DFT results

TiCrIr6 (space group P4/mmm) / r²SCAN / calculated band-gap energy 0.00 eV
HfZr3Pt2 (space group P4mm) / r²SCAN+SOC / calculated band-gap energy 0.00 eV
GdTeCl (space group P4/nmm) / HSE06 / calculated band-gap energy 0.86 eV
Si2Te3 (disilicon tritelluride) (space group R-3m) / r²SCAN+rVV10 / calculated band-gap energy 0.00 eV; vs experiment: Si2Te3 (hexagonal, P-31c): band gap = 1.89 eV
SnSi7 (space group I-42m) / HSE06 / calculated band-gap energy 1.02 eV
In5GaSb6 (space group P3m1) / B3PW91 / calculated band-gap energy 0.37 eV
GaAl5PAs5 (space group P3m1), (0001) plane strained biaxially by +2.4% / evGW0@r²SCAN / calculated band-gap energy 2.05 eV
TaS2 (tantalum(IV) sulfide) (space group R-3m) / optPBE-vdW / calculated band-gap energy 0.00 eV
RuPb2 (space group I4/mcm) / r²SCAN+SOC / calculated band-gap energy 0.00 eV
CaZnOS (calcium zinc oxysulfide) (space group P63mc) / PBEsol+D3 / calculated band-gap energy 3.01 eV; vs experiment: band gap = 4.27 eV (powder, diffuse reflectance)
Cu2CdSnSeTe3 (space group Cm), uniaxial ε_[010] = +3%, ε_⊥ = 0 / HSE06 / calculated band-gap energy 0.56 eV
Cd3SeTe2 (space group Pmm2) / optB88-vdW / calculated band-gap energy 0.29 eV
LiPbN (space group P63mc) / HSE06 / calculated band-gap energy 1.77 eV
Pb4Hg2SnTe7 (space group R3m) / HSE06 / calculated band-gap energy 0.00 eV
TiNb2Ru (space group F-43m), P = 9 GPa / PBEsol+DMFT / calculated band-gap energy 0.00 eV
LaAu2ZnAl2 (space group P-3m1) / HSE06 / calculated band-gap energy 0.00 eV
CS2 (carbon disulphide) (space group R-3c) / HSE06+D3(BJ) / calculated band-gap energy 3.80 eV
Ag2Rh5 (space group I4/mmm), uniaxial ε_[001] = +3%, ε_⊥ = 0 / r²SCAN-L / calculated band-gap energy 0.00 eV
CuGaSeS (space group I212121) / HSE06 / calculated band-gap energy 1.75 eV; vs experiment: CuGaSeS (I-42d): optical gap = 1.92 eV (absorption)
Ca2Y2AgAuTe6 (space group Amm2), (001) plane strained biaxially by +2% / LDA / calculated band-gap energy 0.71 eV
ReO3-type aluminum trifluoride / GW (G₀W₀@HSE06) / calculated band-gap energy 13.12 eV; vs experiment: AlF3 (R-3c): band gap = 11.0 eV (approximate value)
Mg3GaN3 (space group P4/mmm) / PBEsol+SOC / calculated band-gap energy 0.00 eV
Zr2Ru (space group P-3m1) / GGA-PBEsol / calculated band-gap energy 0.00 eV
Ga3NP2 (space group I-4m2), uniaxial ε_[001] = -3%, ε_⊥ = 0 / revPBE0 / calculated band-gap energy 1.99 eV
K4InI3Br2 (space group C2/m) / HSE06 / calculated band-gap energy 3.37 eV
Y2Si3 (space group Imm2) / r²SCAN-L / calculated band-gap energy 0.00 eV
TiHfCN (space group Pmm2) / HSE06 / calculated band-gap energy 0.00 eV
beta-Ga2O3 (space group C2/m) / RS-DDH / calculated band-gap energy 4.77 eV; vs experiment: band gap = 4.9 eV (monoclinic)
GeS2 (germanium(IV) sulfide) (space group Ibam), with the lattice vectors of SiS2 / HSE06+D3 / calculated band-gap energy 3.23 eV; vs experiment: unstrained GeS2 (amorphous): optical gap = 3.07 eV
Ti2N (dititanium nitride) (space group R-3m), with the lattice vectors of Hf2N / BLYP / calculated band-gap energy 0.00 eV
fcc copper, uniaxial ε_[110] = +2%, ε_⊥ = 0 / HISS / calculated band-gap energy 0.00 eV; vs experiment: unstrained Cu (Fm-3m): band gap = 0 eV (a metal, no gap)
Zr3P2O3 (space group Cmcm) / HSE06 / calculated band-gap energy 1.07 eV